Simulation summary

[HSE03] LuGdO3 (space group P3m1), on the lattice of LaGdO3: largest spin moment on one atom = 6.849 μB
[DFT (PBE)] Fe9Ni3C5 (space group P-62m): magnetic moment = 0.9 μB per atom
[r2SCAN meta-GGA] cubic strontium titanate, biaxially strained by -0.75% in the (001) plane: volume = 12 Å³ per atom; vs experiment: unstrained SrTiO3 (Pm-3m): volume = 11.85 Å³/atom (diffraction)
[DFT (PBE)] AlGa2InP4 (space group Cm), biaxially strained by -1% in the (010) plane: lattice constant a = 13.03 Å, lattice constant b = 3.990 Å, lattice constant c = 6.821 Å, density = 3.852 g/cm³, mean distance to the nearest neighbour = 2.384 Å, shortest distance from P to its first shell of neighbours = 2.345 Å
[SevenNet-0+D3(BJ) (machine-learned potential)] Mg2PBr (space group R3m): formation energy = -0.8 eV per atom
[MACE-MPA-0+D3(BJ) (machine-learned potential)] GaInSSe (space group R3m), uniaxial strain ∥ [11-20]: +3%: volume = 27 Å³ per atom
[DFT (PBEsol)] Rb2CaZnF6 (space group P4/mmm) (remark: doubtful): hole mass (harmonic mean over directions) = 1.892 m_e
[WC] RuFeCoSi (space group F-43m): magnetic moment = 1.1 μB per atom; vs experiment: saturation moment per atom = 1.2 μB (5 K, isothermal magnetisation)